At the AM05 level, Cu₉InSn₂ [P6̄m2] shows a D(E) averaged from about 0.4 eV below to about 0.4 eV above E_F of 0.343 states/eV per atom.

According to OFR2, NiB₄ [R3̄m] (-1.6% isotropic strain within the (0001) plane) has a volume of 7.2 Å3/atom.

At the GGA-PBEsol level, BaCa₃Mg₄Sb₄H₄ [I4mm] shows a lowest zone-centre optic mode frequency (negative when imaginary) of 67.21 cm⁻¹.

At the PET-OMat-S (machine-learned potential) level, Mn3Pt2Fe3 [R-3m] (remark: not the ground state) shows a volume of 13.4 Å3/atom.

According to WC, Li₄Zn₃ [P6/mmm] has a volume of 14.9 Å3/atom.

According to rVV10, Cu₂RhI₆ [R3̄] has a D(E) averaged from about 0.2 eV below to about 0.2 eV above E_F of 1.099 states/eV per atom, a G_VRH of 4.43 GPa, an isotropic Young's modulus in the Voigt–Reuss–Hill (VRH) scheme of 12.58 GPa, a single-crystal elastic constant C11 of 48.33 GPa, a single-crystal elastic constant C12 of 35.64 GPa and a single-crystal elastic constant C13 of 16.41 GPa.

According to PET-OMat-S (machine-learned potential), BeGa₂Te₄ [I4̄] has a volume of 29.5 Å3/atom.

At the r²SCAN level, Ta₂Sb₂SO [P1̄] shows a D(E) averaged from about 0.4 eV below to about 0.4 eV above E_F of 0.426 states/eV per atom.

According to GGA-PBEsol, SrNa₂S₂ [P3̄m1] has a single-crystal elastic constant C33 of 59.90 GPa, a single-crystal elastic constant C44 of 27.36 GPa, a VRH Poisson's ratio of 0.250, a longitudinal wave velocity of the polycrystalline aggregate of 5.105 km s⁻¹, a transverse sound velocity v_t of the polycrystalline aggregate of 2.948 km s⁻¹ and a θ_D^el of 336.8 K.

According to GGA-PBEsol, U₂TlSe₆ [Immm] (remark: doubtful: the k-mesh, or the interpolation on it, may be too coarse) has a magnetic moment of 0.39 μB per atom.

At the HSE level, Li₅PTe [P4/mmm] (lattice parameters set to Li₅PSe values) shows an electron effective mass m* of 0.41 m₀.

According to HSE06+D3, As₂SO₂ [C2] (biaxially strained by +4.5% in the (001) plane, cell otherwise fixed) has a computed bandgap energy of 3.61 eV.

According to SCAN, Sc₂ZnSb₄ [P4̄m2] has a D(E) averaged from about 0.2 eV below to about 0.2 eV above E_F of 0.327 states/eV per atom.

At the HLE17 level, CrAsSe [Pca2₁] (spin-parallel state) shows a maximum site-projected spin moment of 3.428 Bohr magnetons.

At the PBEsol+SOC level, SrSnS₃ [Pm3̄m] shows a D(E) averaged from about 0.2 eV below to about 0.2 eV above E_F of 0.439 states/eV per atom.

At the mBJ level, KAg₃CdC₆N₆ [P312] (+0.5% isotropic strain within the (0001) plane) shows a computed smallest direct gap of 3.178 eV.

According to r²SCAN, Sr₂MgAsPO₈ [R3m] has a hole conductivity effective mass (directional harmonic mean) of 5.013 m₀ and a median optical transition energy E_med of 11.64 eV.

At the PBEsol+D3 level, CsNa2As [Pmmn] shows a volume of 32.0 Å3/atom.

At the HSE level, Ca2Ag2ZnNi7 [Pm] shows an E_f of 0.00 eV per atom.

According to SevenNet-l3i5 (machine-learned potential), NbP [I4₁md] has a G_VRH of 100.5 GPa, an isotropic Young's modulus in the Voigt–Reuss–Hill (VRH) scheme of 257.0 GPa, a single-crystal elastic constant C11 of 325.9 GPa, a single-crystal elastic constant C12 of 173.2 GPa, a single-crystal elastic constant C13 of 128.8 GPa and a single-crystal elastic constant C33 of 253.0 GPa. As measured, it has a C11 of 350 GPa (tetragonal non-centrosymmetric, single crystal, 77 K, ultrasound pulse-echo) and a C33 of 270 GPa (tetragonal non-centrosymmetric, single crystal, 77 K, ultrasound pulse-echo).

At the DFT-LDA level, CsReCl6 [R-3m] (at 1 GPa) shows a D(E) averaged from about 0.2 eV below to about 0.2 eV above E_F of 0.619 states/eV per atom, an electron spin polarization in an energy window around E_F of 87.33 % and a maximum site-projected spin moment of 1.440 Bohr magnetons.

According to r²SCAN, Ag₈Ni [I4/mmm] (+3% isotropic strain within the (001) plane) has a volume of 16.7 Å3/atom.

At the rVV10 level, MnGeBr₄ [C2/m] (lattice parameters set to MnGeCl₄ values) shows a bulk elastic modulus of 56 GPa.

According to r2SCAN+SOC, V₂WSi₆ [C222] (uniaxial [001] strain of -2%) has a volume of 12.7 Å3/atom.